First-principles data

PET-OMAD-S (machine-learned potential) predicts that HgNa2O2 (No. 139) has a mean lattice thermal conductivity at 300 K of 4.493 W/(m K), a lattice thermal conductivity across the c axis at 300 K of 4.222 W/(m K), a lattice thermal conductivity along the c axis at 300 K of 5.034 W/(m K) and a mean lattice thermal conductivity at 300 K with a single isotope of each element of 4.517 W/(m K). MACE-MPA-0 (machine-learned potential) predicts that Pd2Si (No. 225) has a bulk modulus of 137 GPa. DFT (PBEsol) gives AlScN2 (No. 123) an elastic Debye temperature of 997.1 K. vdW-DF-C09 predicts that ZnSr2N2 (No. 139) (+1.5% biaxial strain parallel to (001)) has a volume of 18.8 Å³/atom. In experiments on unstrained ZnSr2N2 (I4/mmm), the volume is 19.24 Å³/atom (diffraction). DFT (PBEsol) predicts that cubic perovskite MgKH3 (under uniaxial strain of -0.75% in the [111] direction) has an electron effective mass of 0.35 m_e. DFT (PBEsol) predicts that fcc Ca has a volume of 40.6 Å³/atom. When Ca (Fm-3m) is measured, the volume is 43.93 Å³/atom (298 K, diffraction). DFT (PBEsol) predicts that Cs3Sb (No. 194) (remark: without LO-TO splitting) has a highest zone-center phonon of 80 cm-1. r2SCAN meta-GGA gives NbAlC2 (No. 187) a formation energy of 0.03 eV/atom. DFT (PBEsol) predicts that TaWGe2Si2 (No. 99) has a calculated band gap of 0.00 eV. DFT (PBEsol) gives C15 Laves phase Pd2Ba (No. 227) a Poisson's ratio (Hill average) of 0.342, a longitudinal speed of sound in a polycrystal of 3.749 km/s, a transverse speed of sound in a polycrystal of 1.835 km/s and an elastic Debye temperature of 224.1 K. HSE06@PBE gives Ga2AlN3 (I-4m2) a calculated smallest direct gap of 3.765 eV. Measurements on Ga2AlN3 (alloy, P63mc) find a band gap of 4.09 eV (film, photoluminescence peak). HSE06@PBE gives stishovite (SiO2) a calculated smallest direct gap of 7.657 eV. When it is measured, the optical gap is 8.75 eV (single crystal, 290 K, optical absorption threshold). GLLB-SC gives Al2InN3 (No. 119) a hole mass (harmonic mean over directions) of 0.639 m_e. DFT (PBEsol) predicts that antifluorite Li2Te (remark: without LO-TO splitting) has a highest zone-center phonon of 307 cm-1. r2SCAN meta-GGA gives AlCuAgTi (No. 99) a volume of 15.0 Å³/atom. rigid-ion Morse (force field) predicts that Mg2SiGeO6 (No. 146) has a transverse speed of sound in a polycrystal of 4.559 km/s and an elastic Debye temperature of 714.0 K. r2SCAN meta-GGA gives Al (Fm-3m) a bulk modulus of 93 GPa. When it is measured, the bulk modulus is 72.2 GPa (isothermal). DFT (PBEsol) gives NiCoMo2 (No. 47) a bulk modulus of 273 GPa. HSE06@PBE gives Al2ZnO4 spinel (under an applied pressure of 3 GPa) a calculated smallest direct gap of 6.081 eV. MACE-MPA-0 (machine-learned potential) predicts that ZrAlCSi (No. 123) (remark: without LO-TO splitting) has a highest zone-center phonon of 439 cm-1. DFT (PBEsol) predicts that niggliite (SnPt) (-3.6% biaxial strain parallel to (0001)) has a resistivity from phonons at 300 K (in the basal plane) of 9.051 μΩ cm, a resistivity from phonons at 300 K (along c) of 15.88 μΩ cm, an electron-phonon coupling constant λ of 0.468 and an electrons' mean free path at 300 K of 10.96 nm. DFT (PBEsol) gives L12 LaSn3 (Pm-3m) a bulk modulus of 64 GPa. Experiment gives LaSn3 (Pm-3m) a bulk modulus of 51.5 GPa (295 K, from elastic constants of the neutron phonon dispersion). DFT (PBEsol) gives epsilon-TiH2 (No. 139) ([001], [110] shear strain component = +1.12%) a calculated band gap of 0.00 eV. In the lab, unstrained TiH2 (phase not stated) shows a band gap of 0 eV (a metal, no gap). DFT (PBE) gives zinc-blende CdS a volume of 26.1 Å³/atom. When it is measured, the volume is 24.81 Å³/atom (diffraction). DFT (PBE) predicts that cubic Li2S ([110], [001] shear strain component = +1.5%) has a lowest optical phonon at the zone centre (negative if imaginary) of 312.8 cm⁻¹. GLLB-SC predicts that InI (Cmcm) (at 3 GPa) has a calculated band gap of 0.92 eV. DFT (PBEsol) gives MoWSi (No. 216) a density of states within about 0.2 eV of the Fermi level of 0.729 states/eV per atom and a mean Fermi velocity of 5.050 10⁵ m/s. DFT (PBEsol) gives tetragonal PtS an electron effective mass of 1.11 m_e. r2SCAN meta-GGA gives AlB2N2P (No. 119) (under uniaxial strain of -2.4% in the [100] direction) an electron effective mass of 0.34 m_e. DFT (PBEsol) gives NiRuNbSi2 (No. 119) a formation energy of -0.54 eV/atom. DFT (PBEsol) predicts that L12 Ga3Sc has a lowest optical phonon at the zone centre (negative if imaginary) of 132.5 cm⁻¹ and an electrons' mean free path at 300 K of 8.304 nm. PET-OMAD-S (machine-learned potential) gives 3R-CaGe2 a shear modulus (Hill average) of 38.76 GPa, a Young's modulus (Hill average) of 93.25 GPa, an elastic constant C11 of 101.4 GPa, an elastic constant C12 of 27.48 GPa, an elastic constant C13 of 25.60 GPa and an elastic constant C33 of 111.1 GPa.